First-principles data

Q: What does r2SCAN+rVV10 give for La3HgBr3 (Pm-3m)?
A: The bulk modulus is 48 GPa.

Task: estimate the r2SCAN+rVV10 result for tetragonal ordered Cd0.2Zn0.8Se (I-4, no. 82).
Answer: calculated E_gap 1.66 eV
In the lab, Cd0.2Zn0.8Se (alloy, zincblende, F-43m) shows a band gap of 2.37 eV (film, 300 K, spectroscopic ellipsometry).

Q: What does r2SCAN+rVV10 give for Sm3RuGa3 (C2/m) (remark: 4f moments left out; the magnetic order is undecided)?
A: The maximum local magnetic moment is 0.14 Bohr magnetons, the μ_0M_s is 0.05 T and the abs((N_↑ − N_↓)/(N_↑ + N_↓)) at EF is 18 %.

Q: What does r2SCAN+rVV10 give for orthorhombic Na3SF (Pnma, no. 62)?
A: The net magnetic moment μ is 0.00 μB/atom.

Task: estimate the DFT (r2SCAN) result for rhombohedral Ni15Fe2Ca2 (R-3m, no. 166).
Answer: net magnetic moment μ 0.78 μB/atom

Q: What does DFT (r2SCAN) give for the alpha-V2Zn2O7(11-1) surface?
A: The specific surface energy is 0.55 J m⁻².

Q: What does RPBE give for the tetragonal Pt5Co4(301) surface (I4/mmm, no. 139) (remark: on (301), O next to Co, H to Pt)?
A: The Ea(H2O(g) dissociative adsorption, RPBE) is 0.60 eV, the ΔE‡(H2O* dissociation, RPBE) is 0.85 eV, the RPBE energy of the H2O dissociation transition state relative to the gas-phase molecule and clean surface is 0.596 eV and the RPBE energy of H2O fragments coadsorbed on neighboring sites is -0.47 eV.

Task: estimate the DFT (r2SCAN) result for monoclinic Pt5B2 (C2/c, no. 15).
Answer: net magnetic moment μ 0.00 μB/atom

Task: estimate the hybrid DFT (HSE06) result for Sr2AlSbO6 (Fm-3m).
Answer: net magnetic moment μ 0.00 μB/atom

Task: estimate the DFT (r2SCAN) result for orthorhombic GaBa2N (Pnma, no. 62).
Answer: net magnetic moment μ 0.00 μB/atom

Task: estimate the DFT (r2SCAN) result for the orthorhombic InCu3O6(110) surface (Cmmm, no. 65) (remark: may be polar).
Answer: specific surface energy 1.18 J m⁻²

Q: What does HSEsol give for YIn31Te32S16 (Cm)?
A: The calculated E_gap is 1.87 eV.

Task: estimate the HSE06+D3 result for orthorhombic ordered CdSe0.25S0.75 (Pmn2_1, no. 31).
Answer: calculated minimum direct band gap 2.10 eV, calculated electronic band gap Eg with SOC included 2.05 eV, density 5.13 g cm⁻³ and decomposition energy ΔEd (compound minus competing phases) 2 meV atom⁻¹

Q: What does DFT (r2SCAN) give for monoclinic NbSn16Ca7O32 (Cm, no. 8)?
A: The enthalpy of formation is -2.02 eV atom⁻¹.

Q: What does DFT (r2SCAN) give for tetragonal Pt2NbMg (P4/mmm, no. 123)?
A: The enthalpy of formation is -0.81 eV atom⁻¹.

Q: What does the study of adsorption in BEEF-vdW (on RPBE's structures) give for the triclinic Sn16Cu19(01-1) surface (P1, no. 1)?
A: The BEEF-vdW ensemble spread of the H* binding energy is 0.08 eV.

Task: estimate the r2SCANh result for Tb2PbTe (I41/amd).
Answer: enthalpy of formation -1.28 eV atom⁻¹

Task: estimate the r2SCAN+rVV10 result for triclinic MoHg7Ag8Sb8Se16 (P1, no. 1) (remark: the magnetic order is undecided).
Answer: maximum local magnetic moment 1.89 Bohr magnetons, μ_0M_s 0.02 T, abs((N_↑ − N_↓)/(N_↑ + N_↓)) at EF 32 % and E(lowest non-FM order) − E(FM) -1 meV per magnetic atom

Task: estimate the DFT (r2SCAN) result for tetragonal Nb5Ge3.
Answer: bulk modulus 194 GPa

Task: estimate the DFT (r2SCAN) result for monoclinic Pt2GeBi3 (P2_1, no. 4).
Answer: V/N 23.9 Å³ per atom

Q: What does DFT (r2SCAN) give for the orthorhombic CoMgSi2(010) surface (Cmcm, no. 63) (remark: on (010), O next to Mg, H to Mg and Si)?
A: The ΔE‡_diss(H2O*, r²SCAN) is 0.36 eV and the transition-state energy ETS for dissociative adsorption of H2O (r²SCAN) is -0.666 eV.

Task: estimate the HSEsol result for triclinic Hg4SrCs7Ge4Te16 (P1, no. 1).
Answer: calculated E_gap 0.00 eV

Task: estimate the r2SCAN+rVV10 result for the orthorhombic SnSc2Te(010) surface (Cmcm, no. 63).
Answer: specific surface energy 0.45 J m⁻²

Q: What does DFT (r2SCAN) give for the (40-3) surface of Ag8Zn2Ga (C2/m)?
A: The work function is 4.27 eV.